Calculated properties

| crystal | symmetry | case | functional | remark | result | expt. |
|---|---|---|---|---|---|---|
| BiNi | P6₃/mmc | at the lattice parameters of NiSb | LDA | - | average DOS within approximately ±0.2 eV of the Fermi level 0.517 states/eV per atom; mean magnitude of the group velocity on the Fermi surface 7.021 10⁵ m/s; highest spin magnetic moment among all atomic sites 0.000 Bohr magnetons | - |
| Ni₃Ir₃FeMn | P4̄m2 | - | PBEsol | - | density 14.85 g cm⁻³; average nearest-neighbor distance 2.550 Å; cell parameter a 3.631 Å; c-axis length 7.325 Å; avg. NN distance at the Ir site (12 neighbors) 2.583 Å | - |
| Al₂YLuO₆ | P3̄m1 | - | SevenNet-0 (machine-learned potential) | - | lowest optical phonon frequency at Γ (imaginary shown as negative) 93.33 1/cm | - |
| La2Sb | I4/mmm | +0.8% biaxial strain in the (001) plane | r2SCAN | - | calculated band gap E_g 0.0 eV | unstrained La2Sb (I4/mmm): band gap = 0 eV (a metal, no gap) |
| RuCo2Ni2Si10 | R-3m | - | PBE | - | ΔH_f -0.4 eV atom⁻¹ | - |
| Pb₂AlPd₃I₂ | Imm2 | - | LDA | doubtful: the k-mesh, or the interpolation on it, may be too coarse | average DOS within approximately ±0.2 eV of the Fermi level 0.333 states/eV per atom | - |
| Al₂GaInN₄ | P6̄m2 | 2 GPa | r2SCAN | - | calculated band gap E_g 1.9 eV | - |
| Ga₃As₂N₅ | I4̄m2 | - | LDA | - | calculated band gap E_g 0.0 eV | - |
| NbP | I4₁md | +3% (110) biaxial strain | PBEsol | - | elastic strain energy 36.98 meV/atom; average in-plane stress (tensile positive) 11.86 GPa | - |
| bcc Fe | Im3̄m | +1% (001) biaxial strain | PBEsol | - | net spin moment 2.2 μB per atom | unstrained Fe (Im-3m): saturation moment per atom = 2.221 μB |
| ReSnTe₄ | P2/m | - | PET-OMAD-S (machine-learned potential) | doubtful: it relaxed to a cell whose proportions differ from the given one's by over 8% | G_VRH 17.65 GPa; Hill-averaged Young's modulus 46.21 GPa; Poisson's ratio (Voigt–Reuss–Hill average) 0.309; aggregate compressional wave velocity V_P 2.796 km/s; transverse wave speed c_T in a polycrystalline solid 1.470 km/s; Debye temperature from elastic constants 161.9 K | - |
| FeSeS | Pmn21 | -2.4% biaxial strain in the (100) plane | PBEsol | - | cell parameter a 3.503 Å; lattice parameter b 4.455 Å; c-axis length 5.396 Å; density 6.580 g cm⁻³; average nearest-neighbor distance 2.204 Å; shortest bond length from S to its first coordination sphere 2.171 Å | - |
| Ti₅S₈ | C2/m | +2.4% (001) biaxial strain | PBEsol | - | average DOS within approximately ±0.4 eV of the Fermi level 0.573 states/eV per atom; elastic strain energy 8.216 meV/atom; average in-plane stress (tensile positive) 3.519 GPa | - |
| NiCdSb3 | I4mm | on the lattice of PtCdSb3 | PBEsol | - | calculated band gap E_g 0.0 eV | - |
| CdSnO₂ | - | 2D slab | r2SCAN | without LO-TO splitting | highest Γ-point phonon frequency 540 1/cm | - |
| WTiO4 | I-4m2 | +2.4% shear strain between [100] and [001] | LDA | - | average DOS within approximately ±0.2 eV of the Fermi level 0.328 states/eV per atom | - |
| Ni₈CoFe₂Pd | P4/mmm | - | revPBE | doubtful: it includes the strain energy of another functional's geometry | ΔH_f 0.0 eV atom⁻¹ | - |
| LiHS | Ama2 | shear strain of +4.5% between the [001] and [010] directions | HSE06 | - | calculated band gap E_g 4.6 eV | - |
| CoMnZr₂Se₂ | R3m | -3% equibiaxial strain in (0001), other strain components zero | PBE | - | average nearest-neighbor distance 2.472 Å; shortest bond length from Zr to its first coordination sphere 2.463 Å; longest Zr–neighbour distance in the first coordination sphere 2.845 Å | - |
| Al₇PAs₅Sb | R3m | - | PBEsol | - | ΔH_f -0.4 eV atom⁻¹ | - |
| beta-V₂Zn₂O₇ | C2/m | under uniaxial strain of -1.2% in the [100] direction | r2SCAN | - | electron effective mass 1.44 mₑ | - |
| GeSiBi₂Cl₂ | Pmm2 | - | PBEsol+D3(BJ) | doubtful: it includes the strain energy of another functional's geometry | ΔH_f 0.0 eV atom⁻¹ | - |
| Sn₂PdAu | P3̄m1 | - | PET-MAD-S 1.6 (machine-learned potential) | - | ΔH_f -0.3 eV atom⁻¹ | - |
| VMnBa₂Sb₄ | I4̄m2 | +3% equibiaxial strain in (001), other strain components zero | PBEsol | not the ground state | net spin moment 0.6 μB per atom | - |
| GaCrS₂Br₂ | - | 2D slab | r2SCAN | doubtful | ionization potential (IP) 6.5 eV | - |
| SrMg3 | P63/mmc | +0.75% biaxial strain in the (0001) plane | PBE | - | average DOS within approximately ±0.2 eV of the Fermi level 0.722 states/eV per atom; average in-plane stress (tensile positive) 0.254 GPa | - |
| YFe₂Si₂ | I4/mmm | at the lattice parameters of Fe₂ZrSi₂ | WC+SOC | - | average DOS within approximately ±0.2 eV of the Fermi level 0.883 states/eV per atom | - |
| GaBS₂ | P6̄m2 | +2.4% equibiaxial strain in (0001), other strain components zero | rev-vdW-DF2 | - | elastic strain energy 12.20 meV/atom; average in-plane stress (tensile positive) 4.592 GPa | - |
| HfZrTa2O8 | Pm | -1.5% uniaxial strain along [100] | PET-MAD-S 1.6 (machine-learned potential) | - | atomic volume 11 Å³/atom | - |
| vacancy-ordered double perovskite PdCs₂I₆ | - | under uniaxial strain of +2% in the [110] direction | PBE | - | lowest optical phonon frequency at Γ (imaginary shown as negative) 15.56 1/cm | - |
| Sc3AlC | Pm-3m | on the lattice of Ti3AlC | revPBE | - | lowest optical phonon frequency at Γ (imaginary shown as negative) 192.4 1/cm | - |
| ReVSr₂S₆ | Fm3̄m | - | r2SCAN | - | average DOS within approximately ±0.2 eV of the Fermi level 0.527 states/eV per atom; highest spin magnetic moment among all atomic sites 0.001 Bohr magnetons | - |